Lattice constant a: calculated and measured

### spinel HgAl2Se4
| source | value | notes |
|---|---|---|
| PBE | 11 Å | calculated |
| lab | 10.78 Å | diffraction |

### NaYS2 (R-3m)
| source | value | notes |
|---|---|---|
| PBE | 3.982 Å | calculated |
| r2SCAN | 3.972 Å | calculated |
| PBEsol | 3.935 Å | calculated |
| lab | 3.96 Å | 302 K, diffraction |
| lab | 3.96 Å | X-ray diffraction |

### γ-BeCu
| source | value | notes |
|---|---|---|
| r2SCAN | 2.672 Å | calculated |
| lab | 2.7 Å | γ, CsCl type, equilibrium precipitate in Cu-Be alloy |
| lab | 2.695 Å | CsCl type |

### NaSmS2 (R-3m)
| source | value | notes |
|---|---|---|
| LDA | 3.996 Å | calculated |
| lab | 4.056 Å | α-NaFeO2 type, X-ray diffraction |
| lab | 4.057 Å | powder, diffraction |

### Ba2Cu3Se2O2 (I4/mmm)
| source | value | notes |
|---|---|---|
| PBEsol | 4.024 Å | calculated |
| lab | 4.088 Å | powder neutron diffraction |

### TmCd (Pm-3m)
| source | value | notes |
|---|---|---|
| PBE | 3.782 Å | calculated |
| lab | 3.663 Å | CsCl type, 298 K |
| lab | 3.645 Å | diffraction |

### EuNbO3 (Pm-3m)
| source | value | notes |
|---|---|---|
| PBEsol | 4.005 Å | calculated |
| lab | 4.028 Å | cubic perovskite |

### Na6FeS4 (P63mc)
| source | value | notes |
|---|---|---|
| r2SCAN | 8.879 Å | calculated |
| PBEsol | 8.842 Å | calculated |
| lab | 8.95 Å | - |

### hexagonal H4NF
| source | value | notes |
|---|---|---|
| HSE06 | 4.418 Å | calculated |
| LDA | 4.341 Å | calculated |
| PBE | 4.445 Å | calculated |
| lab | 4.441 Å | wurtzite (B4) |

### Zn2InGaO5 (P63/mmc)
| source | value | notes |
|---|---|---|
| PBEsol | 3.306 Å | calculated |
| PBE | 3.351 Å | calculated |
| lab | 3.292 Å | (1,2)-type |
| lab | 3.291 Å | single crystal, single-crystal XRD |

### DyBi2O4Br (P4/mmm)
| source | value | notes |
|---|---|---|
| PBE | 3.921 Å | calculated |
| lab | 3.875 Å | diffraction |

### LaCo2As2 (I4/mmm)
| source | value | notes |
|---|---|---|
| PBE | 4.062 Å | calculated |
| PBEsol | 4.028 Å | calculated |
| lab | 4.054 Å | 295 K, powder X-ray diffraction |